formula	space group	system	theory	remark	result	expt.
orthorhombic Y<sub>2</sub>PtP	Amm2	constrained to the Ca<sub>2</sub>PtP lattice	BEEF-vdW	-	density of states within about 0.2 eV of the Fermi level 0.492 states/eV per atom; mean Fermi velocity 3.554 10⁵ m/s	-
trigonal CoCuIn<sub>3</sub>	P3m1	(11-20) biaxial strain, ε = +3%	LDA	-	density of states within about 0.2 eV of the Fermi level 0.403 states/eV per atom	-
tetragonal LaRuCuB<sub>2</sub>	I-4m2	-	r2SCAN	-	density of states within about 0.2 eV of the Fermi level 0.428 states/eV per atom; Drude plasma energy (mean over directions) 4.060 eV; Drude plasma energy (in the basal plane) 3.648 eV; Drude plasma energy (along c) 4.779 eV; resistivity times mean free path, ρλ (mean over directions) 15.04 10⁻¹⁶ Ω m²; resistivity times mean free path, ρλ (in the basal plane) 19.10 10⁻¹⁶ Ω m²	-
rhombohedral BaPdLi<sub>2</sub>	R-3m	-	HSE06	-	density of states within about 0.2 eV of the Fermi level 0.571 states/eV per atom; mean Fermi velocity 3.476 10⁵ m/s	-
hexagonal GaAs (gallium monoarsenide)	P6<sub>3</sub>/mmc	constrained to the AlAs lattice	WC	-	density of states within about 0.2 eV of the Fermi level 0.402 states/eV per atom; mean Fermi velocity 8.099 10⁵ m/s	-
anti-NiAs-type niobium(III) nitride	-	uniaxial strain ε = +1.6% along [0001]	BEEF-vdW	-	density of states within about 0.2 eV of the Fermi level 0.208 states/eV per atom; mean Fermi velocity 3.961 10⁵ m/s; Drude plasma energy (mean over directions) 2.881 eV; Drude plasma energy (in the basal plane) 2.701 eV; Drude plasma energy (along c) 3.209 eV; resistivity times mean free path, ρλ (mean over directions) 25.98 10⁻¹⁶ Ω m²	NbN (Fm-3m): plasma energy = 10.6 eV (film, ellipsometry), plasma energy = 7.17 eV (film, 295 K, Drude-Lorentz fit to published optical spectra), plasma energy = 9.15 eV (film, Drude-Lorentz fit to a published dielectric function)
orthorhombic PdSiSO<sub>2</sub>	Pmma	under 4 GPa	r2SCAN	-	density of states within about 0.2 eV of the Fermi level 0.039 states/eV per atom	-
ZrAuGa2	P4/mmm	-	r2SCAN	-	density of states within about 0.2 eV of the Fermi level 0.342 states/eV per atom; mean Fermi velocity 6.755 10⁵ m/s; Drude plasma energy (mean over directions) 5.112 eV; Drude plasma energy (in the basal plane) 4.822 eV; Drude plasma energy (along c) 5.648 eV; resistivity times mean free path, ρλ (mean over directions) 14.72 10⁻¹⁶ Ω m²	-
tetragonal MnCuN	P4/nmm	under 12 GPa	r2SCAN+SOC	-	density of states within about 0.2 eV of the Fermi level 0.366 states/eV per atom; largest spin moment on one atom 3.270 μB; largest orbital moment on one atom, in size 0.011 μB	-
tetragonal BaPt<sub>2</sub>Zn<sub>2</sub>	I4/mmm	-	r2SCAN	-	density of states within about 0.2 eV of the Fermi level 0.338 states/eV per atom	-
Nb6PtSn	Pm-3	-	r2SCAN+SOC	-	density of states within about 0.2 eV of the Fermi level 1.350 states/eV per atom	-
tetragonal Mg<sub>2</sub>TiSn	P4/mmm	-	r2SCAN	-	density of states within about 0.2 eV of the Fermi level 0.555 states/eV per atom; mean Fermi velocity 4.015 10⁵ m/s; Drude plasma energy (mean over directions) 3.895 eV; Drude plasma energy (in the basal plane) 4.075 eV; Drude plasma energy (along c) 3.509 eV; resistivity times mean free path, ρλ (mean over directions) 16.91 10⁻¹⁶ Ω m²	-
cubic ScMnRhPt	F-43m	-	rMS-RPBEl	-	density of states within about 0.2 eV of the Fermi level 0.435 states/eV per atom; mean Fermi velocity 4.471 10⁵ m/s; spin polarisation near the Fermi level -1.63 %; largest spin moment on one atom 4.076 μB	-
Cu3Ag3Al2	P-62m	on the lattice of Au3Ag3Al2	HSE06	-	density of states within about 0.2 eV of the Fermi level 0.223 states/eV per atom	-
W	Pm-3n	+0.75% biaxial strain in the (001) plane	mBEEF	-	density of states within about 0.2 eV of the Fermi level 0.298 states/eV per atom; energy relative to the unstrained cell 3.790 meV/atom; mean in-plane stress, positive in tension 5.327 GPa	-
epsilon-FeSi-type nickel monosilicide	-	-	HSE06	doubtful: the average over energy may be far from the value at the Fermi level itself, and can even change the other way	density of states within about 0.2 eV of the Fermi level 0.249 states/eV per atom	-